Within OFR2, cubic ZnGaYLa (F-43m, No. 216) is found to have a DOS within ~0.2 eV of E_F of 0.821 states/eV per atom and a mean Fermi speed of 2.938 10⁵ m/s.
Within r2SCAN, triclinic CdAgKSeS (P-1, No. 2) is found to have a softest optical mode frequency at q = 0 (negative if unstable) of 20.48 cm^-1, a mean high-frequency relative permittivity of 4.690 and a long-wavelength index of refraction (isotropic average) of 2.166.
orthorhombic copper germanate (-0.5% uniaxial strain along [010]) was studied in HSE06+D3(BJ) (remark: not the ground state), where its computed VBM–CBM gap equals 3.4 eV. Experimentally, unstrained CuGeO3 (orthorhombic chain germanate, Pmma) has a band gap of 3.5 eV (optical absorption).
triclinic InHgCuS3 (P1, No. 1) was studied in PBEsol, where its average volume per atom equals 22 A^3/atom.
tetragonal In2ScYN4 (I4/mmm, No. 139) (at 8 GPa) was studied in LDA, where its average volume per atom equals 12 A^3/atom.
Within r²SCAN+D3(BJ)-ATM, monoclinic BiAg5Ba2S6 (C2/m, No. 12) is found to have a mean high-frequency relative permittivity of 7.620 and a long-wavelength index of refraction (isotropic average) of 2.760.
Within PBEsol, tetragonal ordered K0.5Na1.5Te (P-4m2, No. 115) is found to have an E_form of -0.9 eV/atom.
Within r2SCAN, Hg2CdZnTe4 (I-4) is found to have a directionally averaged hole effective mass (harmonic mean) of 0.093 mₑ.
orthorhombic sulfur dioxide (Aea2, No. 41) was studied in r²SCAN+D3(BJ) (remark: without LO-TO splitting), where its maximum zone-center phonon frequency (no LO-TO splitting) equals 1322 cm^-1. Experiment gives it a highest zone-centre phonon of 1322 cm⁻¹ (infrared absorption).
MnGeN2 (P63/mmc) was studied in LDA, where its average volume per atom equals 10 A^3/atom.
Within SCAN0, Cd2SnGeP4 (I-4) is found to have a computed VBM–CBM gap of 2.3 eV.
Within PBEsol, rhombohedral AlGaIn3Sb5 (R3m, No. 160) (+3% shear strain between [0001] and [1-100]) is found to have a strain energy per atom of 1.823 meV atom⁻¹ and a shear stress component of 0.601 GPa.
Within LDA, cubic ordered Zr0.5Ti0.5Mn2 (F-43m, No. 216) is found to have a computed VBM–CBM gap of 0.0 eV.
Within LDA, monoclinic GaFe5 (C2/m, No. 12) is found to have a net magnetization of 1.9 Bohr magnetons per atom.
rhombohedral Cr2Mo6Ti3Zr (R3m, No. 160) was studied in AM05, where its DOS within ~0.4 eV of E_F equals 0.706 states/eV per atom.
Within r2SCAN, triclinic AlInLi2S2Se2 (P1, No. 1) is found to have a softest optical mode frequency at q = 0 (negative if unstable) of 84.04 cm^-1.